DFT results

Formula & Space group & System & Method & Theoretical band gap [eV] & measured \\
\hline
TlZnSbBr$_6$ & P312 & - & hybrid DFT (HSE06) & 3.4 & - \\
NiAs-type AlAs & P63/mmc & -2% uniaxial strain along [0001] & HSEsol+SOC & 0.0 & unstrained AlAs (cubic, F-43m): band gap 2.16 eV (indirect) \\
Au$_6$CdAs & Pmm2 & - & MS-PBEl & 0.0 & - \\
platinous oxide (PtO) & Fm$\bar{3}$m & - & hybrid DFT (HSE06) & 0.0 & PtO (phase not stated): band gap 1.3 eV (anodic passive film on the metal) \\
KBe2BO3F2 & R-3c & - & hybrid DFT (HSE06) & 8.2 & KBe2BO3F2 (R32): optical gap 8.43 eV (UV absorption edge) \\
PdWS$_2$Se$_2$ & P$\bar{3}$m1 & - & SCAN & 0.0 & - \\
MgNi$_2$Te$_3$ & P6$_3$22 & biaxial ε$_∥$ = -0.8%, (0001) plane & hybrid DFT (HSE06) & 0.0 & - \\
orthorhombic SrSnO3 & Pnma & - & GW (G0W0 from r2SCAN) & 4.0 & band gap 4.0 eV (approximate value) \\